DFT results

GeI4Pb [C2/m] by PBE (remark: without LO-TO splitting) -> highest Γ-point phonon frequency 91 cm-1
Au5Cl4H [I4/mmm], lattice parameters set to Au5HBr4 values by rVV10 (remark: without LO-TO splitting) -> highest Γ-point phonon frequency 183 cm-1
Zn2SeS [P-4m2], +1% biaxial strain in the (001) plane by Stillinger-Weber (force field) (remark: without LO-TO splitting) -> highest Γ-point phonon frequency 436 cm-1
HfSiO4 [Cmmm], on the lattice of TiSiO4 by PBE (remark: without LO-TO splitting) -> highest Γ-point phonon frequency 955 cm-1; vs observed: unstrained HfSiO4 (I41/amd): highest zone-centre phonon 1022 cm⁻¹ (powder, Raman spectroscopy)
AuCu3-type Sn3Y [Pm-3m], -2.4% strain applied along the [111] axis by CHGNet 0.3.0 (machine-learned potential) (remark: without LO-TO splitting) -> highest Γ-point phonon frequency 62 cm-1
H2InKO2 [C2] by PBEsol (remark: without LO-TO splitting) -> highest Γ-point phonon frequency 3348 cm-1
t-hafnium(IV) oxide, +1.6% strain applied along the [100] axis by LDA (remark: without LO-TO splitting) -> highest Γ-point phonon frequency 679 cm-1; vs observed: unstrained HfO2 (P21/c): highest zone-centre phonon 773 cm⁻¹ (Raman scattering)
Ge2O8SiSn [Immm] by rigid-ion Morse (force field) (remark: without LO-TO splitting) -> highest Γ-point phonon frequency 1001 cm-1
AgCuIrRu [P4mm] by SevenNet-l3i5 (machine-learned potential) (remark: without LO-TO splitting) -> highest Γ-point phonon frequency 241 cm-1
Cd2MgSe3 [I-4m2] by PBEsol (remark: without LO-TO splitting) -> highest Γ-point phonon frequency 289 cm-1
LaNaO6Zr2 [Cmmm] by PBE (remark: without LO-TO splitting) -> highest Γ-point phonon frequency 749 cm-1
InSb [F-43m], on the lattice of GaSb by MACE-MPA-0 (machine-learned potential) (remark: without LO-TO splitting) -> highest Γ-point phonon frequency 223 cm-1; vs observed: unstrained InSb (zincblende, F-43m): highest zone-centre phonon 179.6 cm⁻¹ (300 K, polarized micro-Raman)
CoH [Fm-3m] by WC (remark: without LO-TO splitting) -> highest Γ-point phonon frequency 732 cm-1
AgAl5Co [Cm] by MACE-MPA-0 (machine-learned potential) (remark: without LO-TO splitting) -> highest Γ-point phonon frequency 315 cm-1
ordered MoSe1.5Te0.5 [P3m1], (0001) biaxial strain, ε = -1% by PET-OMAD-S+D3(BJ) (machine-learned potential) (remark: without LO-TO splitting) -> highest Γ-point phonon frequency 353 cm-1
ordered Mg0.5Cd0.5S [R3m], (0001) biaxial strain, ε = -2% by PBEsol (remark: without LO-TO splitting) -> highest Γ-point phonon frequency 343 cm-1
ordered TlCl0.5I0.5 [Amm2], -1.5% strain applied along the [100] axis by PBEsol (remark: without LO-TO splitting) -> highest Γ-point phonon frequency 113 cm-1
HfTiO4 [I-4m2], at 5 GPa by vdW-DF-cx (remark: without LO-TO splitting) -> highest Γ-point phonon frequency 711 cm-1
HfZrSe4 [P-4m2] by r²SCAN (remark: without LO-TO splitting) -> highest Γ-point phonon frequency 240 cm-1
GaIn5P5Sb [P3m1] by r²SCAN (remark: without LO-TO splitting) -> highest Γ-point phonon frequency 344 cm-1
Mo3TaW2 [Pm] by PET-MAD-S 1.6 (machine-learned potential) (remark: without LO-TO splitting) -> highest Γ-point phonon frequency 215 cm-1
ordered Zr0.5Ti0.5O2 [I-4m2] by PBEsol (remark: without LO-TO splitting) -> highest Γ-point phonon frequency 660 cm-1; vs observed: Zr0.5Ti0.5O2 (zirconium titanate, Zr/Ti disordered, Pbcn): highest zone-centre phonon 790 cm⁻¹ (powder, Raman spectroscopy)
WSi3C4 [P3m1] by r²SCAN (remark: without LO-TO splitting) -> highest Γ-point phonon frequency 843 cm-1
SiC (carborundum) [Amm2] by PET-OMAD-S (machine-learned potential) (remark: without LO-TO splitting) -> highest Γ-point phonon frequency 848 cm-1; vs observed: SiC (3C (zinc blende), F-43m): highest zone-centre phonon 797.5 cm⁻¹ (292 K, FTIR reflectance)